According to PBE+D3(BJ), wurtzite aluminium antimonide has a mean atomic volume of 29.0 A^3/atom. In experiments on AlSb (F-43m), the volume is 28.86 Å³/atom (diffraction).
According to GGA-PBEsol, RuNiSi4 (space group R-3m) (at 2.5 GPa) has a mean atomic volume of 13.7 A^3/atom.
At the GGA-PBEsol level, titanium(IV) oxide (space group R32, #155) shows a mean atomic volume of 22.5 A^3/atom. In the lab, TiO2 (P42/mnm) shows a volume of 10.39 Å³/atom (300 K, diffraction).
At the PET-OMat-S+D3(BJ) (machine-learned potential) level, ZnSCl (space group P21/m, #11) shows a mean atomic volume of 18.8 A^3/atom.
According to GGA-PBE, silicon(IV) oxide (space group Fddd, #70) (-0.5% uniaxial strain along [100]) has a mean atomic volume of 14.0 A^3/atom. As measured, unstrained SiO2 (P3221) has a volume of 12.55 Å³/atom (diffraction).
According to PBE+D3(BJ), HfSnSSe3 (space group P3m1, #156) has a mean atomic volume of 24.1 A^3/atom.
According to GGA-PBE, manganese metagermanate (space group R3c, #161) has a mean atomic volume of 10.4 A^3/atom. In the lab, MnGeO3 (Pbca) shows a volume of 12.07 Å³/atom (diffraction).
According to PET-OMAD-S (machine-learned potential), BiIn3O6 (space group R3, #146) (+3% uniaxial strain along [11-20]) has a mean atomic volume of 13.7 A^3/atom.
At the PET-MAD-S 1.6 (machine-learned potential) level, BAlSb2 (space group R3m, #160) shows a mean atomic volume of 23.6 A^3/atom.
At the GGA-PBEsol level, Na2CoGeO4 (space group Pmn21, #31) (spins ferromagnetic) shows a mean atomic volume of 13.3 A^3/atom. As measured, Na2CoGeO4 (Pc) has a volume of 13.38 Å³/atom (diffraction).
According to MACE-MPA-0 (machine-learned potential), La2NiO4 (space group I4/mmm, #139) (at 2 GPa) has a mean atomic volume of 14.7 A^3/atom. In the lab, La2NiO4 (I4/mmm) at ambient pressure shows a volume of 13.52 Å³/atom (diffraction).
According to PBE+U, Na3CrP2O8 (space group C2/c, #15) has a mean atomic volume of 11.6 A^3/atom.
At the GGA-PBE level, PtAgRu4 (space group P4/mmm, #123) shows a mean atomic volume of 18.4 A^3/atom.
According to r²SCAN, anatase-type zirconium(IV) oxide (space group I41/amd, #141) has a mean atomic volume of 14.4 A^3/atom. Experimentally, ZrO2 (P21/c) has a volume of 11.74 Å³/atom (diffraction).
According to GGA-PBEsol, FeAu7 (space group I4/mmm, #139) has a mean atomic volume of 16.6 A^3/atom.
According to r²SCAN, TiWO5 (space group Pm) (-2% biaxial strain in the (001) plane) has a mean atomic volume of 11.7 A^3/atom.
At the optB86b-vdW level, Sc3Y2N5 (space group I4/mmm) shows a mean atomic volume of 12.7 A^3/atom.
At the PET-OMat-S (machine-learned potential) level, ScSr2TaO6 (space group Pmm2, #25) (+1% uniaxial strain along [100]) shows a mean atomic volume of 13.7 A^3/atom.
According to PBE+D3(BJ), Cs2HgSe (space group Fm-3m) has a mean atomic volume of 39.1 A^3/atom.
According to Stillinger-Weber (force field), HgZn7SeTe7 (space group Pm, #6) (-1% uniaxial strain along [001]) has a mean atomic volume of 28.1 A^3/atom.
At the AM05 level, CoVSe4 (space group Cmmm, #65) (at 10 GPa) shows a mean atomic volume of 17.1 A^3/atom.
According to GGA-PBEsol, MnFeO3 (space group R3c, #161) (at 12 GPa) has a mean atomic volume of 8.3 A^3/atom.
According to rev-vdW-DF2, BaPbAsI (space group Pmm2, #25) has a mean atomic volume of 51.1 A^3/atom.
According to EAM (force field), TiAgAl2 (space group P4/mmm, #123) (at 1.5 GPa) (remark: doubtful: it relaxed to a cell whose proportions differ from the given one's by over 8%) has a mean atomic volume of 17.0 A^3/atom.
At the GGA-PBEsol level, Ba3SiS (space group Pm-3m) shows a mean atomic volume of 40.3 A^3/atom.
According to GGA-PBEsol, Nd2ZnTiO6 (space group P4/mmm) has a mean atomic volume of 11.6 A^3/atom.
At the PBE+D3(BJ) level, LiCaMg2 (space group P4/mmm, #123) (+1.2% biaxial strain in the (001) plane) shows a mean atomic volume of 24.7 A^3/atom.
At the GGA-PBE level, SbNi2AlO6 (space group R3, #146) (+1% biaxial strain in the (0001) plane) shows a mean atomic volume of 10.4 A^3/atom.
According to LDA, demicheleite-(Cl) (BiSCl) (space group Pnma) has a mean atomic volume of 23.6 A^3/atom. Experimentally, it has a volume of 25.79 Å³/atom (diffraction).
At the MEAM (force field) level, aluminium nitride (space group Fm-3m, #225) (-1.5% biaxial strain in the (110) plane) shows a mean atomic volume of 8.4 A^3/atom. Measurements on unstrained AlN (P63mc) find a volume of 10.43 Å³/atom (diffraction).
According to PET-OMat-S (machine-learned potential), Ta5P6 (space group P63/mcm, #193) has a mean atomic volume of 16.8 A^3/atom.
According to GGA-PBEsol, Fe2CuNi (space group R-3m, #166) has a mean atomic volume of 11.0 A^3/atom.